Calculated properties

Crystal; Space group; Method; Calculated minimum direct energy gap [eV]; observed
Ga2SeTe2; #9; LDA; 1.038; Ga2SeTe2 (defect zincblende with ordered vacancy planes, F-43m): band gap 1.22 eV (optical transmission and reflectance)